Calculated properties

| formula | symmetry | observed | functional | atomic volume [A^3/atom] |
|---|---|---|---|---|
| LaOScSe2 | Pnma | - | r2SCAN+rVV10 | 21.6 |
| AgBI4 | I-4 | - | DFT-r2SCAN | 37.0 |
| INaO3 | Cc | INaO3 (Pna21): volume = 14.94 Å³/atom (diffraction) | r2SCAN+rVV10 | 15.3 |
| Cd3MnTe4 | Pmm2 | - | r2SCAN+rVV10 | 33.6 |